According to vdW-DF2, Zn4Au4CdMgBa2 (C2/m, No. 12) has a density of states within about 0.4 eV of the Fermi level of 0.438 states/eV per atom. At the DFT (PBEsol) level, Zn3PdIr2 (Cmmm, No. 65) shows a volume of 13.4 Å³ per atom. At the TPSS level, GaB3N4 (P-43m, No. 215) shows a mean electron mass of 0.49 electron masses. At the RS-DDH level, AuK2Cs3Sb2 (R-3m, No. 166) shows a calculated smallest direct gap of 2.217 eV. At the DFT (PBEsol) level, HgMg3Se4 (Cmmm, No. 65) shows an energy of formation of -0.92 eV per atom. According to PET-OMAD-S (machine-learned potential), CsCl-type cesium iodide (remark: without LO-TO splitting) has a top optical phonon of 54 cm⁻¹. In the lab, it shows a highest zone-centre phonon of 63.7 cm⁻¹ (give or take 1.7). According to SevenNet-0 (machine-learned potential), ZrHfPb2O6 (P1, No. 1) has an energy of formation of -2.54 eV per atom. At the AM05 level, tellurium (Pm-3m, No. 221) (P = 3 GPa) shows a volume of 30.0 Å³ per atom. In the lab, Te (P3121) at ambient pressure shows a volume of 34.00 Å³/atom (diffraction). According to evGW@r²SCAN, zinc metagermanate ilmenite has a calculated band gap of 5.46 eV. At the DFT (PBEsol) level, Al2GaScN4 (P-42m, No. 111) ((001) biaxial strain, ε = +1%) shows a calculated smallest direct gap of 3.265 eV. According to PET-MAD-S 1.6 (machine-learned potential), Ti5NbC6 (P-3m1, No. 164) (remark: without LO-TO splitting) has a top optical phonon of 701 cm⁻¹. According to MACE-MPA-0 (machine-learned potential), LiK4I5 (R-3m, No. 166) has an elastic constant C44 of 8.24 GPa, a Poisson's ratio (Hill average) of 0.349, a longitudinal speed of sound in a polycrystal of 2.462 km/s, a transverse speed of sound in a polycrystal of 1.184 km/s and an elastic Debye temperature of 114.0 K. At the hybrid DFT (HSE06) level, GaInTe2 (I4/mcm, No. 140) (-1.5% uniaxial deformation along [100]) shows an energy relative to the unstrained cell of 0.697 meV/atom and a uniaxial stress, positive in tension of -0.476 GPa. According to PET-MAD-S 1.6 (machine-learned potential), MgBe3H4F4 (C2) has a volume of 12.1 Å³ per atom. At the TASK level, rocksaline MoMgN2 ((0001) biaxial strain, ε = +3%) shows a calculated smallest direct gap of 1.756 eV. According to DFT (LDA), Zn2Cd2SeS3 (C2, No. 5) (remark: doubtful: it includes the strain energy of another functional's geometry) has an energy of formation of -0.72 eV per atom.